{"compound": "FrI2F", "space_group": "P4/mmm", "method": "HSE06", "theoretical minimum direct band gap [eV]": 2.26, "theoretical band gap including spin-orbit coupling [eV]": 1.91, "theoretical smallest direct gap including spin–orbit coupling (SOC) [eV]": 1.91}
{"compound": "Sc2At2Cl", "space_group": "C2/m", "method": "r2SCAN+rVV10", "theoretical minimum direct band gap [eV]": 1.00, "theoretical band gap including spin-orbit coupling [eV]": 0.59, "theoretical smallest direct gap including spin–orbit coupling (SOC) [eV]": 0.98}
{"compound": "Tl2NbI4Br2", "space_group": "C2/m", "method": "HSE06", "theoretical minimum direct band gap [eV]": 1.51}
{"compound": "orthorhombic MgTa₂O₆", "space_group": "No. 31", "method": "HSE06", "theoretical minimum direct band gap [eV]": 4.74, "theoretical band gap including spin-orbit coupling [eV]": 4.62, "theoretical smallest direct gap including spin–orbit coupling (SOC) [eV]": 4.69, "experimental value": "MgTa2O6 (P42/mnm): band gap 4.28 eV (absorption edge in optical transmission)"}
{"compound": "triclinic Cd(PF₆)Cl", "space_group": "No. 1", "method": "HSE06", "theoretical minimum direct band gap [eV]": 5.08, "theoretical band gap including spin-orbit coupling [eV]": 5.01}
{"compound": "monoclinic Sr₆Sb₂AsP", "space_group": "No. 14", "method": "HSE06", "theoretical minimum direct band gap [eV]": 1.55, "theoretical band gap including spin-orbit coupling [eV]": 1.47, "theoretical smallest direct gap including spin–orbit coupling (SOC) [eV]": 1.47}
{"compound": "hexagonal Ca₁₀V₃O₁₂(PO₄)₃F₂", "space_group": "No. 174", "method": "r²SCAN", "theoretical minimum direct band gap [eV]": 4.23}
{"compound": "Sr2CaWO6", "space_group": "I4/m", "method": "HSE06", "theoretical minimum direct band gap [eV]": 4.60, "theoretical band gap including spin-orbit coupling [eV]": 4.54, "theoretical smallest direct gap including spin–orbit coupling (SOC) [eV]": 4.58, "experimental value": "Sr2CaWO6 (P21/c): band gap 3.6 eV (powder, diffuse reflectance), optical gap 3.6 eV (at room temperature, from the onset of optical absorption)"}
{"compound": "monoclinic CuFeAu₂O₆", "space_group": "No. 15", "method": "r2SCAN+U", "theoretical minimum direct band gap [eV]": 0.27, "theoretical band gap including spin-orbit coupling [eV]": 0.11}
{"compound": "orthorhombic In₄As₃P", "space_group": "No. 25", "method": "HSE06", "theoretical minimum direct band gap [eV]": 0.64, "theoretical band gap including spin-orbit coupling [eV]": 0.56}
{"compound": "triclinic KMn(SO₄)₂", "space_group": "No. 2", "method": "HSE06", "theoretical minimum direct band gap [eV]": 3.01}
{"compound": "triclinic C₁₄H₁₀ClN₃S", "space_group": "No. 2", "method": "HSE06", "theoretical minimum direct band gap [eV]": 4.05, "theoretical band gap including spin-orbit coupling [eV]": 4.05}